DFT results

[HSE06] Al7Rh (P4/mmm, tetragonal): volume = 15.3 Å³/atom
[LDA] Cu3Pt (Pm-3m, cubic): energy of formation = -0.12 eV/atom; vs measured: formation enthalpy -43.2 kJ/mol